formula  symmetry  system  method  remark  top zone-centre optical mode [cm⁻¹]  lab value
cadmium mercury zinc telluride Cd$_3$HgZn$_2$Te$_6$  No. 156  -  PET-MAD-S 1.6 (machine-learned potential)  without LO-TO splitting  191  -
ordered In$_{0.5}$Ga$_{0.5}$P$_{0.5}$Sb$_{0.5}$  No. 25  -2.4% biaxial strain in the (001) plane, other dimensions held  PET-OMAD-S+D3(BJ) (machine-learned potential)  without LO-TO splitting  340  -
Ga$_6$N$_5$P  No. 156  -  GFN1-xTB (tight binding)  without LO-TO splitting  471  -
potassium rubidium manganese oxide KRbMn$_2$O$_3$  No. 166  -  CHGNet 0.3.0 (machine-learned potential)  not the ground state; without LO-TO splitting  449  -
lead zirconium oxide PbZrO$_3$  No. 99  -  PET-OMAD-S (machine-learned potential)  without LO-TO splitting  535  -
ordered SnSe$_{0.25}$S$_{0.75}$  No. 221  on the lattice of Pb4SeS3  GGA-PBEsol  without LO-TO splitting  103  -
scandium carbide Sc$_4$C$_3$  No. 166  -  DFT-LDA  without LO-TO splitting  619  -
GaAlNP  No. 156  -  PET-OMat-S (machine-learned potential)  without LO-TO splitting  673  -
HfO2  P42/nmc  -1% biaxial strain in the (001) plane  GGA-PBE  without LO-TO splitting  672  unstrained HfO2 (P21/c): highest zone-centre phonon = 773 cm⁻¹ (Raman scattering)
TiNbCN  No. 123  -  GGA-PBEsol  without LO-TO splitting  610  -
ordered InCl$_{0.5}$Br$_{0.5}$  No. 38  -  PET-MAD-S 1.6 (machine-learned potential)  without LO-TO splitting  125  -
ordered MgSn$_{0.5}$Ge$_{0.5}$O$_3$  No. 146  -  SevenNet-l3i5 (machine-learned potential)  without LO-TO splitting  677  -